We ran PET-MAD-S 1.6+D3(BJ) (machine-learned potential) on C2N2S4 (P21/c) and found that its formation enthalpy is 0.29 eV per atom.
We ran vdW-DF-cx on CoPtCu₅ intermetallic (Cm, no. 8) and found that its density of electronic states g(E) within roughly 0.2 eV on either side of the Fermi level is 0.716 states/eV per atom, its near-E_F spin polarization is -53.36 % and its maximum local spin moment is 1.517 μB.
We ran r2SCAN meta-GGA on NiAgAs (nickel silver arsenide) (F4̄3m, no. 216) and found that its theoretical band gap is 0.00 eV.
We ran r2SCAN meta-GGA on AgGaOS (P2₁/c, no. 14) and found that its hole effective mass (harmonic mean over directions) is 1.035 m0 and its median photon energy hν for optical transitions is 6.209 eV.
When BeMg₃SeTe₃ (Amm2, no. 38) is calculated with HSE06 hybrid DFT, the theoretical smallest direct gap is 2.929 eV and the hole effective mass (harmonic mean over directions) is 0.415 m0.
When Au₂InBi₂ intermetallic (P2₁/m, no. 11) is calculated with DFT (PBEsol), the cell parameter a is 5.797 Å, the b lattice parameter is 4.515 Å, the c-axis lattice parameter is 9.804 Å, the density is 11.99 g/cm3, the average nearest-neighbor distance ⟨d_NN⟩ is 2.819 Å and the lattice angle β of the conventional cell is 90.50 degrees.
We ran MACE-MPA-0 (machine-learned potential) on Nb₃W₂Mo₃ intermetallic (Immm, no. 71) and found that its formation enthalpy is -0.10 eV per atom.
When bromoform (CHBr₃) (P6₃, no. 173) (at a pressure of 4.5 GPa) is calculated with SevenNet-l3i5+D3(BJ) (machine-learned potential), the lowest optical phonon frequency at Γ (imaginary shown as negative) is 28.62 cm⁻¹.
We ran r2SCAN+rVV10 on TiSn2PtS8 (Cm) and found that its formation enthalpy is -0.79 eV per atom.
We ran DFT (PBEsol) on 36H-silicon carbide (-0.75% (0001) biaxial strain) and found that its V/N is 10.2 Å³/atom. In the lab, unstrained SiC (P3m1) shows a volume of 10.33 Å³/atom (diffraction).
We ran r2SCAN meta-GGA on Y₂Ni₃ZnGe₄ (yttrium nickel zinc germanide) (P4̄m2, no. 115) (at a pressure of 4 GPa) and found that its volumetric strain is -3.000 %.
We ran SevenNet-0 (machine-learned potential) on EuMg₂AgSi (europium magnesium silver silicide) (I4mm, no. 107) and found that its Hill-averaged shear modulus G_H is 18.13 GPa, its VRH Young's modulus is 48.13 GPa, its elastic tensor component C11 is 64.91 GPa, its elastic tensor component C12 is 31.78 GPa, its elastic tensor component C13 is 36.91 GPa and its elastic tensor component C33 is 82.29 GPa.
We ran DFT-LDA on TaSn₃S₂Se₆ (P2/m, no. 10) and found that its density of electronic states g(E) within roughly 0.4 eV on either side of the Fermi level is 0.264 states/eV per atom.
We ran PBEsol+DMFT on Ni₄AgCu intermetallic (Amm2, no. 38) and found that its largest paramagnetic-state d-shell local moment at long times is 0.387 μB, its instantaneous d-shell moment (maximum over sites) is 1.022 μB and its mass enhancement factor is 2.558.
When Pu₂Rh₂In intermetallic (P4/mbm, no. 127) ([110], [001] shear strain component = +4.5%) is calculated with PBEsol+SOC, the net spin moment is 1.75 μ_B/atom.
We ran HSE12s on Pd₄FeNi₄ intermetallic (I4/mmm, no. 139) and found that its theoretical band gap is 0.00 eV.
When B₅N₄As (Imm2, no. 44) is calculated with DFT (PBEsol), the density of electronic states g(E) within roughly 0.2 eV on either side of the Fermi level is 0.050 states/eV per atom.
When LuScCu₂O₂Se₂ (P4mm, no. 99) (at a pressure of 5 GPa) is calculated with HSE06 hybrid DFT, the cell parameter a is 3.714 Å, the c-axis lattice parameter is 8.554 Å, the density is 7.556 g/cm3, the average nearest-neighbor distance ⟨d_NN⟩ is 2.291 Å, the minimum distance from Lu to its nearest neighbors is 2.185 Å and the longest Lu–X distance (X = first-shell neighbor) is 2.185 Å.
We ran WC on SrPbIn2Al2Te8 (P422) and found that its theoretical smallest direct gap is 0.982 eV.
When Rb2UBr6 (Fm-3m) (+3% biaxial strain in the (001) plane) is calculated with DFT (PBEsol) (remark: doubtful), the density of electronic states g(E) within roughly 0.2 eV on either side of the Fermi level is 1.101 states/eV per atom and the near-E_F spin polarization is 100 %.
When Rb₃NiO₂ (rubidium nickel oxide) (P4₂/mnm, no. 136) (+2.25% uniaxial strain parallel to [110]) is calculated with r2SCAN meta-GGA, the cell parameter a is 6.357 Å, the c-axis lattice parameter is 7.201 Å, the density is 3.963 g/cm3, the average nearest-neighbor distance ⟨d_NN⟩ is 2.303 Å, the minimum distance from O to its nearest neighbors is 1.752 Å and the longest O–X distance (X = first-shell neighbor) is 1.765 Å.
When MgSnH₆ (magnesium tin hydride) (R3̄, no. 148) is calculated with HSE06 hybrid DFT, the bulk modulus B is 18 GPa.
When Cd₆S₂Se₃Te (Cm, no. 8) (+1.6% (001) biaxial strain) is calculated with DFT (PBEsol), the strain energy E_s is 2.523 meV/atom and the avg. in-plane stress (+ = tension) is 0.910 GPa.
When Nb₂MnIn intermetallic (P4/mmm, no. 123) is calculated with r2SCAN meta-GGA, the density of electronic states g(E) within roughly 0.2 eV on either side of the Fermi level is 0.674 states/eV per atom and the average Fermi velocity is 4.020 10⁵ m/s.